Calculated properties

O6SSrZr (No. 149) | evGW0@r²SCAN | calculated band gap: 4.70 eV
Al4Co2Rh (No. 166) | HSE06 | calculated band gap: 0.00 eV
AlTa2W (No. 131) | r2SCAN | calculated band gap: 0.00 eV
CdCs2P2Rb2 (No. 166), on the lattice of Cs2K2CdP2 | HSE06 | calculated band gap: 1.37 eV
Mo3TaW2 (No. 10) | PBEsol | calculated band gap: 0.00 eV
Cu2HfMgTe4 (No. 121), -1% biaxial strain in the (001) plane | HSE06 | calculated band gap: 1.77 eV
Al2As3Ga (No. 21), on the lattice of GaAl2P3 | LDA | calculated band gap: 1.13 eV
tin nitride (No. 62), on the lattice of Zr3N4 | HSE06 | calculated band gap: 1.33 eV; vs expt.: unstrained Sn3N4 (Fd-3m): band gap 1.6 eV (powder, soft X-ray absorption and emission spectroscopy)
Ga7AlS8 (P3m1) | GW (G₀W₀@HSE06) | calculated band gap: 2.59 eV
AlCo2Pt2 (No. 12) | TASK | calculated band gap: 0.00 eV
cesium hydrosulfide (No. 107) | TASK | calculated band gap: 5.31 eV
TaCoCuAl (F-43m) | B3PW91 | calculated band gap: 0.84 eV